| formula | space group | system | functional | remark | result | lab value |
|---|---|---|---|---|---|---|
| Sc2S | P-3m1 | +1.2% uniaxial strain along [1-100] | SCAN | - | calculated E_gap 0.00 eV | - |
| TaTiHf4Si4 | P4/m | - | PET-OMat-S (machine-learned potential) | - | arithmetic mean of the Voigt and Reuss shear moduli 98.76 GPa; Young's modulus E in the Hill approximation 245.1 GPa; elastic tensor component C11 293.8 GPa; elastic tensor component C12 89.16 GPa; elastic tensor component C13 109.1 GPa; elastic tensor component C33 223.4 GPa | - |
| MgBe₂F₆ | P3̄1m, #162 | - | rMS-RPBEl | - | calculated E_gap 8.81 eV | - |
| Ga₂Te₅ | I4/m, #87 | biaxial ε_∥ = +1.2%, (001) plane | r2SCAN | without LO-TO splitting | highest-frequency Γ mode without LO–TO splitting 234 cm⁻¹ | - |
| PtAgCu | I4mm, #107 | - | PBEsol | - | elastic tensor component C33 199.0 GPa; elastic tensor component C44 86.38 GPa; free-carrier plasma energy averaged over all directions 6.994 eV; intraband plasma frequency ω_p (E ∥ ab) 7.377 eV; free-carrier plasma energy in the c direction 6.156 eV; directionally averaged resistivity–mean free path product 8.500 10⁻¹⁶ Ω m² | - |
| Sn₃Si₄ | R3̄m, #166 | - | optPBE-vdW | doubtful: it includes the strain energy of another functional's geometry | E_f 0.16 eV/atom | - |
| KNaHOCl | Pm | - | r²SCAN+D3(BJ) | - | orientationally averaged electronic relative permittivity ε_r,∞ 2.307; mean long-wavelength refractive index 1.519 | - |
| Hg3MoN4 | Pmn21 | - | PET-OMat-S (machine-learned potential) | without LO-TO splitting | highest-frequency Γ mode without LO–TO splitting 787 cm⁻¹ | - |
| ordered Mg₀.₈Zn₀.₂S | R3m, #160 | - | r2SCAN | - | volume per atom 22.0 Å^3/atom | - |
| alpha-Ti | P63/mmc | - | r2SCAN | - | a-axis lattice constant 2.936 Å; length of lattice vector c 4.635 Å; calculated density 4.595 g/cm3; mean nearest-neighbour distance 2.871 Å; min. Ti–1NN distance 2.871 Å; longest Ti–X distance (X = first-shell neighbor) 2.936 Å | a = 2.95, c = 4.68 Å (cph), density 4.5 g/cm³ (298 K) |
| CuFe₂IO₆ | R3, #146 | - | HISS | - | magnetic moment 0.00 μB/atom | - |
| Ti₂GaB₆ | R3̄m, #166 | - | HSE06 | - | mean density of states in a window of roughly ±0.2 eV centred on E_F 0.150 states/eV per atom | - |
| NbMoSeTe₃ | P3m1, #156 | (0001) in-plane biaxial strain of +3%, no out-of-plane cell relaxation | PBEsol+DMFT | - | maximum PM-phase persistent d-shell moment 0.358 Bohr magnetons; largest equal-time local magnetic moment of any d shell 1.810 Bohr magnetons; quasiparticle mass renormalization 1.225 | - |
| ordered In₀.₆Ga₀.₄P₀.₆As₀.₄ | Imm2, #44 | biaxial ε_∥ = +2%, (001) plane | r2SCAN | - | volume per atom 25.0 Å^3/atom | - |
| Na₂MnSnBr₆ | R3, #146 | - | HSE06 | - | calculated E_gap 3.29 eV | - |
| MgTe | R3m | - | DD-RSH-CAM | - | calculated minimum vertical band gap 3.627 eV | MgTe (F-43m): band gap 3.5 eV (quoted in the Experimental column of Table 1) |
| Sn2GeSi | C2 | - | rev-vdW-DF2 | - | mean density of states in a window of roughly ±0.2 eV centred on E_F 0.027 states/eV per atom | - |
| ordered Ta₀.₅Nb₀.₅Ru | P4/mmm, #123 | - | PBEsol | - | lowest ω_opt(Γ) (< 0 if imaginary) 110.6 cm⁻¹ | - |
| Na₂TaBiO₆ | Fm3̄m, #225 | - | DSH | - | calculated minimum vertical band gap 3.438 eV | - |
| Ag₂GeS₃ | Cmc2₁, #36 | - | HSE06 | - | calculated E_gap 1.68 eV | band gap 2.04 eV (powder, UV-vis diffuse reflectance) |
| Cd₃Zn₃S₅Se | P3m1, #156 | - | r2SCAN | - | m_e* 0.16 m0 | - |
| GaAl₂N₃ | Cmc2₁, #36 | - | LDA | - | calculated E_gap 3.55 eV | GaAl2N3 (alloy, P63mc): band gap 4.87 eV (film, optical transmittance and reflectance) |
| NiTaO₄ | F222, #22 | constrained to the FeTaO₄ lattice | HISS | - | maximum local spin moment 1.091 Bohr magnetons | - |
| In3Al3P5Sb | P3m1 | - | r2SCAN | - | E_f -0.43 eV/atom | - |
| Zr4AgCu | P4/mmm | - | HSE06 | - | K_0 107 GPa | - |
| Rb₂Pt | Fm3̄m, #225 | - | PBEsol | - | static ε_r 8.5 | - |
| ordered MgLaAgSi₁.₅Ge₀.₅ | C2, #5 | - | vdW-DF2 | - | mean density of states in a window of roughly ±0.2 eV centred on E_F 0.531 states/eV per atom | - |
| Cs₂MgH₄ | I4/mmm, #139 | uniaxial [100] strain of +1.6% | LDA | - | volume per atom 17.8 Å^3/atom | unstrained Cs2MgH4 (Pnma): volume 23.59 Å³/atom (diffraction) |
| Y₃PtNi₂ | P4/mmm, #123 | - | r²SCAN+rVV10 | - | mean density of states in a window of roughly ±0.2 eV centred on E_F 0.602 states/eV per atom | - |
| AuLiCuPSe4 | I-4 | +0.5% uniaxial strain along [001] | r2SCAN | - | calculated minimum vertical band gap 0.705 eV | - |
| hexagonal Li3P | P63/mmc | at 6 GPa | r2SCAN | doubtful | length of lattice vector c 7.205 Å | Li3P (Na3As type, P63/mmc) at ambient pressure: a = 4.273, c = 7.594 Å |
| MoN | P6₃/mmc, #194 | - | optB86b-vdW | - | volume per atom 10.0 Å^3/atom | MoN (P63mc): volume 10.01 Å³/atom (diffraction) |